hexagonal WSi<sub>2</sub> by PET-OMAD-S (machine-learned potential) -> V/N 13.3 Å³ per atom; vs experiment: WSi2 (I4/mmm): volume 13.48 Å³/atom (diffraction)
Mg<sub>3</sub>ZnO<sub>4</sub> (Cmmm) by GW (G0W0@PBE) -> theoretical E<sub>g</sub> (direct) 5.697 eV